Calculated properties

Formula; Space group; System; Method; Result; experimental value
karrooite (MgTi2O5); -; -1% biaxial strain in the (001) plane; GFN1-xTB (tight binding); volume 10 Å³ per atom; unstrained MgTi2O5 (Cmcm): volume = 11.37 Å³/atom (diffraction)
Cu2PbNP; P4/mmm; at 6 GPa; PBE; change in volume -6.456 %; -